DFT results

Within r2SCAN+U, Cs3FeI3Br2F in Pc is found to have a calculated band gap of 1.25 eV.
Within r2SCAN, ZrMnBe2B2 (zirconium manganese beryllium boride) in P-3m1 is found to have a formation energy of -0.43 eV/atom.
NbWS5 in P1 was studied in r2SCAN+rVV10, where its density equals 5.31 g/cm³, its energy above competing phases equals 36 meV/atom and its cohesive energy equals 5.28 eV/atom.
Within HSEsol, RbNa3TiS4 (rubidium sodium titanium sulfide) in P-43m is found to have a calculated band gap of 3.79 eV.
CNF5 in P1 was studied in r2SCAN+D4, where its magnetic moment equals 0.00 μB/atom.
Within r2SCAN, Ta4C3 (tantalum carbide) in R-3m is found to have a shear modulus of 186 GPa and a Young's modulus of 462 GPa.
Within r2SCAN, a (31-1) slab of Mn5O8 (manganese oxide) in C2/m is found to have a surface energy of 0.96 J/m2.
Within r2SCAN+rVV10, Fe2PdS4 (iron palladium sulfide) in P2_1/c is found to have a magnetic moment of 0.00 μB/atom.
Be3(BO3)(CO3)(OH) in P2_1 was studied in HSE06, where its volume equals 10.8 Å³/atom.
Within r2SCAN+rVV10, Pt2TeSe4 in P31m is found to have a magnetic moment of 0.00 μB/atom.
Y2ZrGeTe6 in C2/m was studied in r2SCAN+rVV10, where its density equals 5.73 g/cm³, its energy above competing phases equals 88 meV/atom and its cohesive energy equals 4.47 eV/atom.
P2N3Se in Cmc2_1 (spin polarisation off) was studied in r2SCAN+rVV10, where its formation energy equals -0.02 eV/atom.
Fe2O(PO4) in C2/c was studied in r2SCAN+U, where its largest atomic moment equals 3.93 μB, its magnetisation equals 0.00 T and its lead of parallel spins over the best other order equals -57 meV per magnetic atom. As measured, Fe2O(PO4) (Pnma) has an ordered moment of 4.22 μB (for Fe, the larger of two iron sites, at 12.1 K).
Mo2N3 (molybdenum nitride) in Cmc2_1 was studied in r2SCAN, where its volume equals 17.0 Å³/atom.
Within r2SCAN+U+rVV10, Ba4CdScRuMoO12 in Pmmn is found to have a density of 6.56 g/cm³ and an energy above competing phases of 4 meV/atom.
Within r2SCAN+DMFT at 600 K, Sr2RuNbO6 (strontium ruthenium niobium oxide) in P6_3/mmc is found to have a magnetic ions' share of the states at the poorer edge of the gap by DMFT, taken as 0 if there is no gap or a wide band sets it of 0.00 %.
Ni2FeF7 (nickel iron fluoride) in P2_12_12 was studied in r2SCAN+U, where its density equals 4.48 g/cm³ and its energy above competing phases equals 17 meV/atom.
Within r2SCAN+rVV10, Co2GaTaS6 (cobalt gallium tantalum sulfide) in I4_1/amd is found to have a volume of 17.4 Å³/atom.
BiTi2O5 (bismuth titanium oxide) in P4/mmm was studied in r2SCAN+U+rVV10, where its largest atomic moment equals 0.36 μB, its magnetisation equals 0.00 T, its size of the spin polarisation at Fermi level equals 0.00 % and its lead of parallel spins over the best other order equals -16 meV per magnetic atom.
Ti7CrGa8 intermetallic in I4/mmm was studied in r2SCAN, where its volume equals 15.4 Å³/atom.
AgCo2O4 (silver cobalt oxide) in Imma was studied in r2SCAN+U, where its largest atomic moment equals 0.32 μB, its magnetisation equals 0.16 T, its size of the spin polarisation at Fermi level equals 81 % and its lead of parallel spins over the best other order equals 37 meV per magnetic atom.
Within r2SCAN, CuFe5N4 in C2/m is found to have a volume of 11.3 Å³/atom.
A (0001) slab of V2Al5C5 (vanadium aluminum carbide) in P6_3/mmc was studied in r2SCAN, where its surface energy equals 1.20 J/m2.
La2MgPtSe5 in P21/c was studied in r2SCAN+rVV10, where its formation energy equals -1.65 eV/atom.
La2MnIrN4 (lanthanum manganese iridium nitride) in P2_1/c was studied in r2SCAN, where its calculated band gap equals 0.00 eV.
Within r2SCAN, Mn3InC (manganese indium carbide) in Pm-3m is found to have a volume of 13.6 Å³/atom.
CuFeO(AsO4) in Pnma was studied in r2SCAN+U, where its density equals 4.81 g/cm³ and its energy above competing phases equals 10 meV/atom.
WMoN4 (tungsten molybdenum nitride) in P-6m2 was studied in r2SCAN, where its density equals 9.81 g/cm³ and its cohesive energy equals 5.84 eV/atom.
Cs4CaI6 (cesium calcium iodide) in R-3c was studied in r2SCAN, where its density equals 3.87 g/cm³ and its cohesive energy equals 2.95 eV/atom.
Within r2SCAN+rVV10, CoRhBi intermetallic in Cmcm is found to have a shear modulus of 39 GPa and a Young's modulus of 107 GPa.
CdGeN2 in P41212 was studied in r2SCAN+rVV10, where its density equals 6.62 g/cm³, its energy above competing phases equals 49 meV/atom and its cohesive energy equals 3.86 eV/atom.
Within r2SCAN, a (10-10) slab of Zr2Mn3Ge (zirconium manganese germanide) in P6_3/mmc is found to have a work function of 3.84 eV.